How well do first-principles methods describe L21 Fe2TiGa?

### Volume
| source | value | notes |
|---|---|---|
| DFT (LDA) | 11.52 Å³/atom | calculated |
| r2SCAN+rVV10 | 13.07 Å³/atom | calculated |
| MS2 | 11.96 Å³/atom | calculated |
| r2SCAN-L | 12.21 Å³/atom | calculated |
| SevenNet-0 (machine-learned potential) | 12.35 Å³/atom | calculated |
| PET-OMat-S (machine-learned potential) | 12.38 Å³/atom | calculated |
| DFT-r2SCAN | 13.24 Å³/atom | calculated |
| MACE-MPA-0 (machine-learned potential) | 12.48 Å³/atom | calculated |
| DFT-PBEsol | 11.89 Å³/atom | calculated |
| revTPSS | 11.91 Å³/atom | calculated |
| DFT-PBE | 12.38 Å³/atom | calculated |
| OFR2 | 11.95 Å³/atom | calculated |
| measured | 12.54 Å³/atom | diffraction |

### Lattice constant a
| source | value | notes |
|---|---|---|
| DFT-PBEsol | 5.751 Å | calculated |
| measured | 5.854 Å | diffraction |